compound & symmetry & case & theory & remark & result & measured \\
\hline
Ag & Fm-3m & - & TPSS & doubtful & average DOS within approximately ±0.2 eV of the Fermi level 0.255 states/eV per atom & - \\
SnSiO$_{4}$ & #65 & under biaxial strain of -1% in the (001) plane & rigid-ion Morse (force field) & - & softest optical mode frequency at q = 0 (negative if unstable) -225.4 cm^-1 & - \\
HfTiV$_{4}$H$_{8}$ & #82 & - & DFT-r2SCAN & - & length of lattice vector a 5.293 Å; cell length c 7.784 Å; mass density 6.674 g/cm3; average distance from each atom to its closest neighbor 1.816 Å; shortest Hf–X distance (X in the first shell) 2.017 Å; largest Hf–ligand distance in the first coordination shell 2.036 Å & - \\
Fe3GaO6 & R3 & +1% biaxial strain in the (0001) plane, other dimensions held & DFT-PBE & - & magnetic moment per atom 0.50 μB per atom & - \\
CsO$_{3}$Cl & #160 & under biaxial strain of +0.75% in the (11-20) plane & DFT-PBE & - & ε$_{s}$ 6.6 & - \\
Ba2LaVO6 & C2/m & - & DFT-PBEsol & without LO-TO splitting & highest Γ-point phonon frequency 746 cm^-1 & - \\
InGaN$_{2}$ & #156 & under biaxial strain of +1% in the (10-10) plane & HSE06@PBE & - & calculated bandgap 1.21 eV & In0.5Ga0.5N (alloy, wurtzite, P63mc): band gap 1.75 eV (film, 295 K, optical absorption) \\
Si$_{3}$C$_{2}$Ge & #44 & under biaxial strain of -1.5% in the (001) plane & DFT-r2SCAN & - & average DOS within approximately ±0.2 eV of the Fermi level 0.123 states/eV per atom & - \\
PbRuO$_{4}$ & #113 & under biaxial strain of -1% in the (100) plane & DFT-PBE & doubtful: the average over energy may be far from the value at the Fermi level itself, and can even change the other way & average DOS within approximately ±0.4 eV of the Fermi level 0.416 states/eV per atom & - \\
Co$_{3}$NiSi$_{8}$ & #221 & +2.4% [001] uniaxial strain & DFT-r2SCAN & - & average DOS within approximately ±0.4 eV of the Fermi level 0.289 states/eV per atom & - \\
cubic lanthanum aluminate & #221 & under biaxial strain of +1% in the (111) plane & PET-OMat-S (machine-learned potential) & - & elastic strain energy 2.949 meV per atom; direction-averaged in-plane stress σ$_{ip}$ (positive for tension) 4.199 GPa & - \\
LaY & #156 & shear strain of +0.75% between the [1-100] and [11-20] directions & DFT-r2SCAN & - & average DOS within approximately ±0.2 eV of the Fermi level 1.494 states/eV per atom; elastic strain energy 0.088 meV per atom; shear stress 0.110 GPa & - \\